First-principles data

## Cs<sub>2</sub>NaZnF<sub>6</sub> (Fm-3m)
hybrid DFT (HSE06) results
computed band gap E<sub>g</sub>: 0.00 eV

## BaAg<sub>2</sub>P<sub>4</sub> (Fddd)
hybrid DFT (HSE06) results
computed band gap E<sub>g</sub>: 0.36 eV

## GaB2NAs2 (P3m1), at 1.5 GPa
hybrid DFT (HSE06) results
computed band gap E<sub>g</sub>: 0.91 eV

## half-Heusler MgAuSn
LDA+SOC results
computed band gap E<sub>g</sub>: 0.00 eV

## YRu<sub>2</sub>P<sub>2</sub> (I4/mmm)
r2SCAN-L results
computed band gap E<sub>g</sub>: 0.00 eV

## Ge<sub>5</sub>Pb<sub>3</sub>C<sub>6</sub> (Cm)
HISS results
computed band gap E<sub>g</sub>: 0.00 eV

## MgV2O6 (C2/m), -1.6% biaxial strain in the (001) plane
MS-PBEl results
remark: doubtful: this method may have relaxed the cell to another structure than the given one
computed band gap E<sub>g</sub>: 2.97 eV

## ordered ZrSi<sub>0.5</sub>Ge<sub>0.5</sub>O<sub>4</sub> (I-4m2)
DFT (r2SCAN) results
computed band gap E<sub>g</sub>: 5.24 eV

## BeZn4Se3Te2 (Imm2), -1% uniaxial strain along [010]
hybrid DFT (HSE06) results
computed band gap E<sub>g</sub>: 2.28 eV

## Y<sub>6</sub>Co<sub>4</sub>NiPd (I4/mmm)
HISS results
computed band gap E<sub>g</sub>: 0.00 eV

## Hf<sub>2</sub>TiVN (P4/mmm), in the Hf<sub>2</sub>TiTaN lattice
PBEsol+DMFT results
computed band gap E<sub>g</sub>: 0.00 eV

## Mg<sub>4</sub>SnZnO<sub>6</sub> (P-3m1)
hybrid DFT (HSE06) results
computed band gap E<sub>g</sub>: 0.85 eV

## Mo2Ru3Al (P4/mmm)
MS2 results
computed band gap E<sub>g</sub>: 0.00 eV

## In4Al2AsPSb4 (C2)
hybrid DFT (HSE06) results
computed band gap E<sub>g</sub>: 0.67 eV

## Sr<sub>3</sub>Cu<sub>2</sub>O<sub>5</sub> (Immm)
hybrid DFT (HSE06) results
computed band gap E<sub>g</sub>: 0.00 eV

## In<sub>2</sub>GeSTe<sub>2</sub> (P3m1)
M06-SX results
computed band gap E<sub>g</sub>: 0.00 eV

## B<sub>5</sub>N<sub>3</sub>PAs (Imm2), pressure: 4 GPa
mBJ results
computed band gap E<sub>g</sub>: 1.17 eV

## AuC<sub>2</sub>N<sub>3</sub> (Cmcm), +2.4% isotropic strain within the (001) plane
r2SCAN+D3(BJ) results
computed band gap E<sub>g</sub>: 2.68 eV

## Rb<sub>5</sub>AuI<sub>4</sub> (I4/mmm), +0.5% isotropic strain within the (001) plane
HISS results
computed band gap E<sub>g</sub>: 3.55 eV

## Ti<sub>3</sub>NbC<sub>3</sub>N (Amm2)
hybrid DFT (HSE06) results
computed band gap E<sub>g</sub>: 0.00 eV

## BeZn<sub>2</sub>S<sub>3</sub> (Imm2), pressure: 9 GPa
DFT-PBEsol results
computed band gap E<sub>g</sub>: 2.73 eV

## AlB2-type MgB2 (P6/mmm)
DFT (LDA) results
computed band gap E<sub>g</sub>: 0.00 eV
experiment: band gap 0 eV (a metal, no gap)

## CdAs2 (Pna21)
DFT (r2SCAN) results
computed band gap E<sub>g</sub>: 1.20 eV
experiment: CdAs2 (I4122): band gap 1.0 eV (298 K)

## MgZn<sub>2</sub>Te<sub>3</sub> (P3m1)
RS-DDH results
computed band gap E<sub>g</sub>: 2.30 eV

## CaV<sub>2</sub>O<sub>4</sub> (Fd-3m)
WC results
computed band gap E<sub>g</sub>: 0.00 eV
experiment: CaV2O4 (calcium ferrite type, Pnma): optical gap 0.07 eV (polycrystal, optical conductivity)

## ZnAl<sub>2</sub>SeTe<sub>3</sub> (P1), -1.5% [001] uniaxial strain
RS-DDH results
computed band gap E<sub>g</sub>: 2.55 eV

## ScInAl2N4 (P2/m)
AK13 results
computed band gap E<sub>g</sub>: 2.38 eV

## BiBr<sub>3</sub> (bismuth(III) bromide) (C2/m), (001)-plane biaxial strain: +1%, cell clamped out of plane
r2SCAN+rVV10 results
computed band gap E<sub>g</sub>: 3.03 eV

## Sr2CaTe3 (P-3m1)
hybrid DFT (HSE06) results
computed band gap E<sub>g</sub>: 2.42 eV

## LaAuSe<sub>2</sub> (C2/m), -1% isotropic strain within the (001) plane
DFT (LDA) results
computed band gap E<sub>g</sub>: 0.70 eV

## Fe2InPb (Imm2)
HISS results
computed band gap E<sub>g</sub>: 0.00 eV

## Mg6SSe2Te3 (Pm)
MN15-L results
computed band gap E<sub>g</sub>: 2.42 eV